Computed values

LAK predicts that rock-salt SrS [Fm-3m] (under uniaxial strain of +3% in the [001] direction, other dimensions fixed) has a hole mass (harmonic mean over directions) of 0.618 m_e, an energy relative to the unstrained cell of 7.826 meV/atom and a uniaxial stress, positive in tension of 3.048 GPa.

DFT (PBEsol) gives ordered Mg0.5Zn0.5O [P-4m2] (biaxial ε_∥ = +2.4%, (001) plane) a volume of 12 Å³ per atom.

DFT (PBE) predicts that ordered Ti0.75Hf1.25C [P3m1] has a density of states within about 0.4 eV of the Fermi level of 0.604 states/eV per atom.

DFT (PBEsol) gives ordered ZnS0.5Te0.5 [P-4m2] (biaxial ε_∥ = -3%, (001) plane) an energy relative to the unstrained cell of 11.97 meV/atom and a mean in-plane stress, positive in tension of -2.631 GPa.

WC gives BaPbH6 [R-3m] (under 16 GPa pressure) a volume of 10 Å³ per atom.

DFT (PBE) predicts that In2O [Pn-3m] has a mean distance to the nearest neighbour of 2.226 Å, a lattice constant a of 5.142 Å and a mean distance from the In site to its 2 nearest neighbours of 2.226 Å.

MACE-MPA-0 (machine-learned potential) gives WRu2Co [P4/mmm] a volume of 14 Å³ per atom.

DFT (PBEsol) predicts that ordered Ga0.5Al0.5N [P3m1] (biaxial ε_∥ = +1%, (0001) plane) has a static dielectric constant of 10.

GW (G₀W₀@PBE) predicts that LiBaCl3 [Pm-3m] has a calculated smallest direct gap of 6.595 eV.

GLLB-SC gives cotunnite-type CaH2 a mean electron effective mass of 0.73 electron masses.

RPBE gives Cd2SnO4 [Pbam] a calculated smallest direct gap of 0.345 eV.

MACE-MPA-0 (machine-learned potential) predicts that Fe6PtCo [P4/mmm] (+3% (110) biaxial strain, out-of-plane dimension fixed) has an energy relative to the unstrained cell of 28.92 meV/atom and a mean in-plane stress, positive in tension of 11.61 GPa.

SevenNet-l3i5+D3(BJ) (machine-learned potential) gives ordered PbHf0.5Zr0.5O3 [P4mm] (biaxial ε_∥ = +1.6%, (110) plane) an energy relative to the unstrained cell of 5.637 meV/atom and a mean in-plane stress, positive in tension of 3.680 GPa.

Vashishta (force field) predicts that orthorhombic tridymite (SiO2) [C2221] (-2% biaxial strain in the (001) plane) has a volume of 14 Å³ per atom. In the lab, unstrained SiO2 (C2221) shows a volume of 15.08 Å³/atom (diffraction).

DFT-LDA predicts that Co3Ni3Cd2N2 [P4mm] (remark: doubtful: it includes the strain energy of another functional's geometry) has an energy relative to the Pmmm order of -6.103 meV/atom.

revPBE gives SnO2 [Fd-3m] a volume of 30 Å³ per atom. When SnO2 (P42/mnm) is measured, the volume is 11.92 Å³/atom (diffraction).

DFT (PBE) predicts that GeSiO4 [I-4] has a mean electron effective mass of 0.56 electron masses.

DFT (PBEsol) predicts that LaCuOSe [P4/nmm] (on the lattice of LaCuOTe) has a calculated band gap of 1.1 eV. In the lab, unstrained LaCuOSe (P4/nmm) shows a band gap of 2.8 eV (direct).

PBE+D3(BJ) predicts that NbPt3S6Se2 [P2/m] (under 8 GPa pressure) has a volume of 17 Å³ per atom.

DFT (PBEsol) gives sanmartinite (ZnWO4) (under +1.5% shear between [100] and [010]) an energy relative to the unstrained cell of 0.250 meV/atom and a shear stress of 0.483 GPa.

DFT (PBEsol) predicts that a 2D slab of CdI2 (+2% in-plane biaxial strain) has a hole mass (harmonic mean over directions) of 0.634 m_e, an energy relative to the unstrained cell of 4.366 meV/atom and a mean in-plane stress, positive in tension of 0.663 N/m.

DFT (PBEsol) predicts that BaSrHfSnO6 [Pmmm] (remark: doubtful) has a hole mass (harmonic mean over directions) of 1.136 m_e.

DFT-LDA predicts that a sheet of TiSnS4 has a work function of 6.5 eV.

HSEsol gives Ca2ScTaO6 [P4/mmm] a calculated smallest direct gap of 3.416 eV.

optB88-vdW predicts that VGe2Sb [P3m1] has a density of states within about 0.4 eV of the Fermi level of 0.663 states/eV per atom.

DFT (PBEsol) predicts that Si7Ge3Sn4 [Imm2] (uniaxial strain ε = +1% along [010]) has a volume of 24 Å³ per atom.

DFT (PBEsol) gives Cu2NiSnSe4 [I-4] (+1.5% biaxial strain in the (110) plane, other dimensions held) a mean distance to the nearest neighbour of 2.373 Å, a shortest distance from Sn to its first shell of neighbours of 2.633 Å and a longest distance from Sn to its first shell of neighbours of 2.644 Å.

r2SCAN+rVV10 gives Ti3ReS7Te [P3m1] (remark: doubtful: it includes the strain energy of another functional's geometry) a formation energy of -1.1 eV per atom.

PBE+U predicts that Sr2CrFeO5 [Fmm2] has a volume of 14 Å³ per atom.

DFT (PBE) predicts that La2O2Te [I4/mmm] (remark: doubtful) has a static dielectric constant of 26.

PBE+D4 gives wurtzite BP a mean electron effective mass of 0.34 electron masses. Experimentally, BP (zincblende, F-43m) has an electron mass of 0.67 m_e (300 K).

r2SCAN meta-GGA gives Zn8S5Se3 [P3m1] a mean electron effective mass of 0.17 electron masses.